At the r2SCAN level, Ag₃F₄ [#176] shows a bulk modulus B0 of 67 GPa.
At the r2SCAN level, MgCoRu₂C [#123] shows a bulk modulus B0 of 207 GPa.
According to r2SCAN, norsethite BaMg(CO₃)₂ [#166] has a bulk modulus B0 of 81 GPa. Measurements on BaMg(CO3)2 (R-3c) find a bulk modulus of 66.2 GPa (single crystal, single-crystal X-ray diffraction in a diamond-anvil cell).
At the r2SCAN level, Ca₂NiPtN [#123] shows a bulk modulus B0 of 93 GPa.
At the r2SCAN level, Ca₄CuZn₃ [#25] shows a bulk modulus B0 of 36 GPa.
According to r2SCAN, MnCoSi₂ [#4] has a bulk modulus B0 of 207 GPa.
At the r2SCAN level, chalcopyrite ZnGeAs₂ [#122] shows a bulk modulus B0 of 70 GPa.
At the r2SCAN level, Hf6Os7Al16 [Fm-3m] shows a bulk modulus B0 of 176 GPa.